First-principles data

1. Sc4IrCu3 (I4/mmm), I4/mmm order with 42% unlike pairs: r2SCAN volume 16.8 Å³/atom
2. triclinic C₁₀H₈Br₂Cl₂N₂Pt (P1̄), at 1 GPa: rVV10 volume 12.2 Å³/atom; vs measured: C10H8Br2Cl2N2Pt (P-1) at ambient pressure: volume 13.07 Å³/atom (150 K, diffraction)
3. hexagonal Ga₃Co₂Zr₃ (P6̄2m), +2.25% shear, axes [11̄00] and [0001]: PBEsol+DMFT calculated E_gap 0.00 eV
4. rhombohedral ordered Ga₀.₂₅Al₀.₇₅N (R3m): PET-OMat-S (machine-learned potential) volume 10.9 Å³/atom